ZnGe2(NH3)2(CH3)2SeS3 (P1), start: r²SCAN
functional: G₀W₀@r²SCAN
minimum direct G0W0 band gap (r2SCAN starting point): 4.93 eV
energy of the minimum direct gap above Eg in r²SCAN-based G₀W₀: 0.00 eV

ZnGe(NH3)2S3 (R3), start: r²SCAN
functional: G₀W₀@r²SCAN
minimum direct G0W0 band gap (r2SCAN starting point): 4.81 eV
energy of the minimum direct gap above Eg in r²SCAN-based G₀W₀: 0.00 eV

orthorhombic ordered K₀.₇₅Li₀.₂₅Ge (Pnma), start: r²SCAN
functional: G₀W₀@r²SCAN
minimum direct G0W0 band gap (r2SCAN starting point): 2.12 eV
energy of the minimum direct gap above Eg in r²SCAN-based G₀W₀: 0.04 eV

tetragonal RbLi(NO₃)₂ (P4̄2₁m)
functional: G₀W₀@r²SCAN
minimum direct G0W0 band gap (r2SCAN starting point): 8.58 eV
energy of the minimum direct gap above Eg in r²SCAN-based G₀W₀: 0.00 eV

orthorhombic Tm₃ScS₆ (F222)
functional: G₀W₀@r²SCAN
remark: 4f levels left out
minimum direct G0W0 band gap (r2SCAN starting point): 3.19 eV
energy of the minimum direct gap above Eg in r²SCAN-based G₀W₀: 0.06 eV

monoclinic AlWO₄ (C2/m)
functional: G₀W₀@r²SCAN
minimum direct G0W0 band gap (r2SCAN starting point): 2.73 eV
energy of the minimum direct gap above Eg in r²SCAN-based G₀W₀: 0.05 eV

tetragonal Ba₃In₂F₁₂ (P4/mbm), start: r²SCAN
functional: G₀W₀@r²SCAN
minimum direct G0W0 band gap (r2SCAN starting point): 8.89 eV
energy of the minimum direct gap above Eg in r²SCAN-based G₀W₀: 0.00 eV

orthorhombic ordered Cs₀.₇₅Li₀.₂₅Ge (Pnma), start: r²SCAN
functional: G₀W₀@r²SCAN
minimum direct G0W0 band gap (r2SCAN starting point): 2.06 eV
energy of the minimum direct gap above Eg in r²SCAN-based G₀W₀: 0.00 eV

orthorhombic aluminium tantalate (Pbcn)
functional: G₀W₀@r²SCAN
minimum direct G0W0 band gap (r2SCAN starting point): 5.64 eV
energy of the minimum direct gap above Eg in r²SCAN-based G₀W₀: 0.14 eV

triclinic ReSi₁₈N₃₀H₁₁ (P1), start: r²SCAN
functional: G₀W₀@r²SCAN
minimum direct G0W0 band gap (r2SCAN starting point): 2.82 eV
energy of the minimum direct gap above Eg in r²SCAN-based G₀W₀: 0.00 eV

Cs7Sc4VS12 (P3m1), start: r²SCAN
functional: G₀W₀@r²SCAN
minimum direct G0W0 band gap (r2SCAN starting point): 3.11 eV
energy of the minimum direct gap above Eg in r²SCAN-based G₀W₀: 0.06 eV

Al(OH)F2 (I41/amd)
functional: G₀W₀@r²SCAN
minimum direct G0W0 band gap (r2SCAN starting point): 10.51 eV
energy of the minimum direct gap above Eg in r²SCAN-based G₀W₀: 0.11 eV

monoclinic Al₃OF₇ (C2)
functional: G₀W₀@r²SCAN
minimum direct G0W0 band gap (r2SCAN starting point): 10.68 eV
energy of the minimum direct gap above Eg in r²SCAN-based G₀W₀: 0.03 eV

Cs4LiInSn3 (Cc), start: r²SCAN
functional: G₀W₀@r²SCAN
minimum direct G0W0 band gap (r2SCAN starting point): 1.54 eV
energy of the minimum direct gap above Eg in r²SCAN-based G₀W₀: 0.00 eV

monoclinic Al₇O₂F₁₇ (C2/c)
functional: G₀W₀@r²SCAN
minimum direct G0W0 band gap (r2SCAN starting point): 9.57 eV
energy of the minimum direct gap above Eg in r²SCAN-based G₀W₀: 0.07 eV

β-trilithium phosphate
functional: G₀W₀@r²SCAN
minimum direct G0W0 band gap (r2SCAN starting point): 10.03 eV
energy of the minimum direct gap above Eg in r²SCAN-based G₀W₀: 0.13 eV
measured: Li3PO4 (Pnma): optical gap 8.37 eV (single crystal, 78 K, optical absorption edge at K = 100 cm-1)